Calculated properties

crystal, space group, case, functional, remark, result, measured
TiMo7, "P2/m, No. 10", -, PET-OMAD-S (machine-learned potential), -, shear modulus (Hill average) 82.73 GPa; Young's modulus (Hill average) 222.4 GPa; Poisson's ratio (Hill average) 0.344; longitudinal speed of sound in a polycrystal 5.970 km/s; transverse speed of sound in a polycrystal 2.911 km/s; elastic Debye temperature 392.2 K, -
Na4Li2Mn3O6, "C2/c, No. 15", -, PBE+U, -, net moment 0.0 μB/atom, -
In2Ga6Se5S3, P3m1, -, HSE06@PBE, -, computed band gap 1.5 eV, -
ReFePt2, "Pmmm, No. 47", -, PBEsol, not the ground state, net moment 0.0 μB/atom, -
Na2Pt, "P63/mmc, No. 194", (10-10) plane strained biaxially by +0.5%, MACE-MPA-0 (machine-learned potential), -, volume 22 Å³/atom, -
manganese monoselenide (MnSe), "R-3m, No. 166", (0001) plane strained biaxially by +2%, WC, -, largest spin moment on one atom 4.208 μB, -
In2Al2P3As, "Pmm2, No. 25", -, PET-MAD-S 1.6 (machine-learned potential), -, volume 24 Å³/atom, -
Zn6SeS2Te3, P31m, -1.6% biaxial strain in the (0001) plane, PBEsol, -, strain normal to the (0001) plane 0.939 %, -
NbSi4C5, "I-4m2, No. 119", -, SevenNet-0 (machine-learned potential), -, volume 11 Å³/atom, -
Sc3AlN4, "C2/m, No. 12", sheared by +6.75% between the [100] and [010] axes, r2SCAN, -, lowest optical phonon at the zone centre (negative if imaginary) 153.7 cm⁻¹, -
B2 CoFe, -, "+2.4% strain along [001], no Poisson relaxation", PBE, -, net moment 2.3 μB/atom, unstrained Fe0.5Co0.5 (Pm-3m): saturation moment per atom = 2.42 μB (magnetization)
lunar caustic (AgNO3), "R-3c, No. 167", -, PBE, without LO-TO splitting, top optical phonon 1278 cm-1, -
CdHgAsBr, "P3m1, No. 156", -, PBE+D3(BJ), -, density of states within about 0.2 eV of the Fermi level 0.128 states/eV per atom, -
ScGe2SbTe5, "P3m1, No. 156", -, LDA, -, computed band gap 0.4 eV, -
paramelaconite (Cu4O3), -, "biaxially strained by -4.5% in the (001) plane, cell otherwise fixed", PBE, -, "density of states within about 0.4 eV of the Fermi level 0.414 states/eV per atom; spin polarisation near the Fermi level 6.70 %; largest spin moment on one atom 0.285 μB; energy relative to the unstrained cell 40.87 meV/atom; mean in-plane stress, positive in tension -12.49 GPa", "unstrained Cu4O3 (I41/amd): ordered moment = 0.46 μB (single crystal, for Cu, single-crystal neutron diffraction)"
KLaSiS4, "P21/m, No. 11", "-1.5% strain along [100], no Poisson relaxation", r2SCAN, doubtful, hole mass (harmonic mean over directions) 0.709 m_e, -